Formula, Symmetry, Case, experiment, Method, Remark, Result
CsSnF2Br, Cm, "+1.5% uniaxial strain along [010], other dimensions held", -, DD-PBE0, -, calculated band gap 5.16 eV
ScNi4Pb, Cmmm, -, -, MACE-MPA-0 (machine-learned potential), -, formation energy -0.11 eV per atom
ZnNiPdCa2, Imm2, -, -, PBEsol, -, volume 19.6 Å³ per atom
CuPtCaSr, F-43m, -, -, PET-MAD-S 1.6 (machine-learned potential), -, bulk modulus 48 GPa
AuNiRhTa, I-4m2, -, -, PBEsol, -, density of states within about 0.2 eV of the Fermi level 0.393 states/eV per atom; mean Fermi velocity 4.971 10⁵ m/s; shear modulus (Hill average) 97.56 GPa; Young's modulus (Hill average) 258.8 GPa; elastic constant C11 325.9 GPa; elastic constant C12 217.6 GPa
β-Sn, I41/amd, +0.5% uniaxial strain along [001], unstrained Sn (I41/amd): volume = 27.05 Å³/atom (diffraction), r2SCAN, -, volume 27.6 Å³ per atom
CuCdSi, F-43m, -, -, r2SCAN, -, electron-phonon coupling constant λ 0.474; electrons' mean free path at 300 K 9.586 nm
ZnPd2TiLa, I-4m2, -, -, PBEsol, without LO-TO splitting, highest zone-center phonon frequency 215 cm⁻¹
Al3GaAsSb3, R3m, +3% [1-100] uniaxial strain, -, r2SCAN, -, mean transverse strain -0.672 %
CuTiZr2, P4/mmm, -, -, PBEsol, -, density of states within about 0.2 eV of the Fermi level 0.784 states/eV per atom; mean Fermi velocity 3.046 10⁵ m/s; shear modulus (Hill average) 46.71 GPa; Young's modulus (Hill average) 123.7 GPa; elastic constant C11 182.6 GPa; elastic constant C12 64.49 GPa
KScTe2, P-3m1, -, -, PBEsol, doubtful, static dielectric constant 16.8
AuAg2Li3F6, C2/m, -, -, r²SCAN+D3(BJ)-ATM, -, lowest optical phonon at the zone centre (negative if imaginary) 75.64 cm⁻¹; mean electronic relative permittivity 4.084; long-wavelength refractive index (mean over directions) 2.021
RhCa2, I4/mmm, -, -, SevenNet-0 (machine-learned potential), doubtful: it relaxed to a cell whose proportions differ from the given one's by over 8%, shear modulus (Hill average) 18.96 GPa; Young's modulus (Hill average) 48.91 GPa; elastic constant C11 76.30 GPa; elastic constant C12 41.10 GPa; elastic constant C13 25.44 GPa; elastic constant C33 40.36 GPa
Zn6AuCd3Rh2, I4mm, -, -, vdW-DF-C09, -, density of states within about 0.4 eV of the Fermi level 0.310 states/eV per atom
BiAu3Na2KSb, R3m, -, -, HSE06, -, volume 27.5 Å³ per atom
half-Heusler LiCaP, F-43m, -, -, r²SCAN+D3(BJ), -, mean electron effective mass 0.62 electron masses
Zn3Be2STe4, R3m, -, -, r2SCAN, -, mean electron effective mass 0.23 electron masses
Nb4Pt, Fmmm, -, -, r2SCAN, -, density of states within about 0.2 eV of the Fermi level 1.034 states/eV per atom
Al4TiGeO10, Amm2, -, -, r²SCAN+D3(BJ)-ATM, -, mean electron effective mass 4.22 electron masses
Ga4NP2Sb, P3m1, "+2% uniaxial strain along [1-100], other dimensions held", -, AM05, -, density of states within about 0.2 eV of the Fermi level 0.110 states/eV per atom
GeSbTe3, R3m, -2.4% [1-100] uniaxial strain, -, r²SCAN+rVV10, without LO-TO splitting, highest zone-center phonon frequency 195 cm⁻¹
CdFr2Te2, Ibam, -, -, r2SCAN, without LO-TO splitting, highest zone-center phonon frequency 149 cm⁻¹
GaZr3N, Cmcm, -, -, r2SCAN, -, lattice constant a 3.397 Å; lattice constant b 11.42 Å; lattice constant c 8.847 Å; density 6.918 g/cm³; mean distance to the nearest neighbour 2.382 Å; mean distance from Zr to its 2 nearest neighbours 2.278 Å
delafossite CuScO2, R-3m, biaxially strained by +1% in the (11-20) plane, -, PBEsol, -, "energy relative to the unstrained cell 2.619 meV/atom; mean in-plane stress, positive in tension 3.319 GPa"